DFT results

HSE06@PBE predicts that tetragonal Ag2RbPS4 in #121 (lattice parameters set to KAg2PS4 values) has a theoretical E_g (direct) of 2.715 eV.
HSE06 hybrid DFT gives wolframite-type TaGaO4 (+2% (001) biaxial strain) a theoretical E_g (direct) of 5.392 eV, a strain energy per atom of 9.392 meV/atom and an average in-plane normal stress (+ tensile, − compressive) of 6.819 GPa.
LAK predicts that K4Au2PBi in Amm2 (+1% uniaxial strain along [100]) has a theoretical E_g (direct) of 1.307 eV.
TPSS gives rhombohedral Ti3Si4C7 in #160 (+1.6% (0001) biaxial strain) a theoretical E_g (direct) of 1.230 eV.
vdW-DF-cx predicts that monoclinic Zr2HfS3Se3 in #8 has a theoretical E_g (direct) of 0.878 eV.
HSE06 hybrid DFT predicts that orthorhombic Al2In3P3Sb2 in #44 (lattice parameters set to In3Al2As3Sb2 values) has a theoretical E_g (direct) of 0.805 eV and a median optical transition energy of 4.159 eV.
HSE06 hybrid DFT gives NaPb4Ta3O12 in Im-3m a theoretical E_g (direct) of 3.374 eV and a hole conductivity effective mass (directional harmonic mean) of 0.498 m₀.
MS0 gives C10H6Te2 in P-1 (at 0.5 GPa) a theoretical E_g (direct) of 2.370 eV.
DFT-LDA gives monoclinic potassium palladium cadmium chloride (K2PdCd2Cl8) in #12 a theoretical E_g (direct) of 1.693 eV.
DFT-LDA predicts that orthorhombic SnAg2S2Te in #36 (remark: doubtful: the gap is so narrow that the bands may be crossed or inverted) has a theoretical E_g (direct) of 0.052 eV.
AM05 gives tetragonal calcium scandium telluride (CaSc2Te4) in #97 (lattice parameters set to CaAl2Te4 values) a theoretical E_g (direct) of 0.473 eV.
HSE06 hybrid DFT gives MgGeO3 in Pbca (-1.5% biaxial strain in the (001) plane) a theoretical E_g (direct) of 5.114 eV, a hole conductivity effective mass (directional harmonic mean) of 6.445 m₀, a strain energy per atom of 3.592 meV/atom and an average in-plane normal stress (+ tensile, − compressive) of -3.444 GPa. Measurements on unstrained MgGeO3 (Pbca) find an optical gap of 5.68 eV (polycrystal, 295 K, diffuse reflectance).
rev-vdW-DF2 predicts that rhombohedral CdLaGeI in #166 has a theoretical E_g (direct) of 1.025 eV.
HSE06 hybrid DFT gives rhombohedral SrB2PtO6 in #148 (-2.4% (0001) biaxial strain) a theoretical E_g (direct) of 4.441 eV, a hole conductivity effective mass (directional harmonic mean) of 2.236 m₀, a strain energy per atom of 10.62 meV/atom and an average in-plane normal stress (+ tensile, − compressive) of -5.939 GPa.
AM05 predicts that trigonal SrBPO5 in #154 (lattice parameters set to BaBPO5 values) has a theoretical E_g (direct) of 5.143 eV.
M06-SX predicts that In4Te3 in Pnnm has a theoretical E_g (direct) of 0.695 eV. In experiments on In4Te3 (Pnnm), the band gap is 0.46 eV.